First-principles data

When ordered AgBr0.5I1.5 in Pm, #6 is calculated with rVV10, the mean atomic volume is 33.1 A^3/atom.
When Y2SnN (yttrium tin nitride) in R-3m, #166 is calculated with SevenNet-l3i5 (machine-learned potential), the mean atomic volume is 20.9 A^3/atom.
We ran PET-MAD-S 1.6 (machine-learned potential) on In4Al2N5Sb in P3m1, #156 and found that its mean atomic volume is 16.2 A^3/atom.
Experiment gives unstrained BaSi2 (P6/mmm) a volume of 26.87 Å³/atom (diffraction). When BaSi2 (barium silicide) in P6/mmm, #191 (-1% uniaxial strain along [11-20]) is calculated with AM05, the mean atomic volume is 24.3 A^3/atom.
Experiment gives Ba2CaWO6 (I4/m) a volume of 14.76 Å³/atom (diffraction). We ran DFT-HSE06 on Ba2CaWO6 (barium calcium tungsten oxide) in Fm-3m, #225 and found that its mean atomic volume is 14.8 A^3/atom.
When TaTiN2 (tantalum titanium nitride) in Pmc2_1, #26 is calculated with DFT-r2SCAN, the mean atomic volume is 12.5 A^3/atom.
We ran rSCAN on the Hf-W compound HfW in P4/nmm, #129 and found that its mean atomic volume is 18.5 A^3/atom.
We ran MACE-MPA-0 (machine-learned potential) on Gd3ZrO (gadolinium zirconium oxide) in P-4m2, #115 (-1.5% uniaxial strain along [001]) and found that its mean atomic volume is 23.2 A^3/atom.
When Co3GeAl2 in P4/mmm is calculated with PET-OMat-S (machine-learned potential), the mean atomic volume is 11.8 A^3/atom.
We ran GAM on ordered AlAs0.4Sb0.6 in Imm2, #44 and found that its mean atomic volume is 28.0 A^3/atom.
We ran SevenNet-l3i5+D3(BJ) (machine-learned potential) on YScIn2N4 (yttrium scandium indium nitride) in P4mm, #99 (-2% biaxial strain in the (001) plane) and found that its mean atomic volume is 12.6 A^3/atom.
We ran DFT-r2SCAN on Cd4Co in I4/m and found that its mean atomic volume is 18.8 A^3/atom.
As measured, TaPt3 (Pmmn) has a volume of 15.39 Å³/atom (diffraction). When D022 TaPt3 is calculated with DFT (LDA), the mean atomic volume is 15.0 A^3/atom.
When SrAgF4 (strontium silver fluoride) in I4/mcm, #140 is calculated with DFT-HSE06, the mean atomic volume is 15.7 A^3/atom.
We ran PET-OMat-S (machine-learned potential) on Ti2NbMo3 in Pm and found that its mean atomic volume is 16.3 A^3/atom.
We ran PET-OMat-S+D3(BJ) (machine-learned potential) on K2ThI6 in P-31m and found that its mean atomic volume is 47.4 A^3/atom.